According to PBE+U, orthorhombic Zn₂NbVO₇ (space group Ima2, No. 46) has an average volume per atom of 12.9 A^3/atom. According to DFT-PBEsol, rhombohedral Al₂PAs (space group R3m, No. 160) (under biaxial strain of +0.5% in the (0001) plane) has an energy relative to the unstrained structure of 0.544 meV/atom and a ⟨σ_∥⟩ (tension positive) of 0.848 GPa. Experiment gives unstrained CuInSe2 (I-42d) a highest zone-centre phonon of 212 cm⁻¹ (unpolarised far-infrared reflectivity). According to PBEsol+D3, tetragonal CuInSe₂ (space group P-4m2, No. 115) (under biaxial strain of +1% in the (001) plane) (remark: without LO-TO splitting) has a highest Γ-point phonon frequency of 223 cm⁻¹. At the PBEsol+D3(BJ) level, trigonal GeC (space group P3m1, No. 156) (-4.5% biaxial strain in (0001), no Poisson relaxation) shows a m_e* of 0.64 mₑ. At the DFT (LDA) level, tetragonal Mg₂CdZnS₄ (space group I-42m, No. 121) (under biaxial strain of +2.4% in the (001) plane) shows an energy relative to the unstrained structure of 4.513 meV/atom and a ⟨σ_∥⟩ (tension positive) of 1.343 GPa. According to HSE06@PBE, orthorhombic LiBiZr₂O₆ (space group Pmm2, No. 25) has a calculated E_g^dir of 4.172 eV. At the DFT-PBE level, K2Ge2Si2O7 (space group P-3m1) shows a calculated band gap E_g of 3.61 eV. At the GFN1-xTB (tight binding) level, orthorhombic GeSi₂N₄ (space group Imma, No. 74) (under biaxial strain of +0.8% in the (001) plane) shows a harmonic average of the effective mass of holes over crystal directions of 1.412 mₑ, an energy relative to the unstrained structure of 1.608 meV/atom and a ⟨σ_∥⟩ (tension positive) of 3.351 GPa. According to DFT-PBEsol, orthorhombic MnFe₂Pd₄Ni₅ (space group Pmm2, No. 25) has a maximum distance from Mn to its first-shell neighbors of 2.760 Å. At the PBE0@PBE level, a two-dimensional crystal of PtTe₂ (uniaxial strain of +2.25% parallel to the shortest primitive vector, no Poisson relaxation) shows an electron affinity (EA) of 3.83 eV. At the DFT-PBE level, RbOH (space group P21/m) (-0.8% biaxial strain in the (001) plane) shows an average volume per atom of 18.2 A^3/atom. Measurements on unstrained BaZrO3 (cubic perovskite, Pm-3m) find a highest zone-centre phonon of 516 cm⁻¹ (single crystal, infrared reflectivity with Kramers-Kronig analysis). According to DFT-PBE, cubic perovskite BaZrO₃ (under biaxial strain of +1.2% in the (110) plane) (remark: without LO-TO splitting) has a highest Γ-point phonon frequency of 464 cm⁻¹. At the PET-OMat-S (machine-learned potential) level, orthorhombic IrCoSi₂ (space group Pmc2₁, No. 26) shows a formation energy per atom of -0.60 eV per atom. According to r2SCAN+rVV10, In2SeS (space group R3m) has an average volume per atom of 27.9 A^3/atom. According to HSE06@PBE, Sr2CdWO6 (space group Imm2) has a calculated band gap E_g of 4.79 eV. When BiFeO3 (R3c) is measured, the volume is 12.46 Å³/atom (298 K, diffraction). At the MACE-MPA-0 (machine-learned potential) level, BiFeO3 (space group Pm-3m) shows an average volume per atom of 12.3 A^3/atom.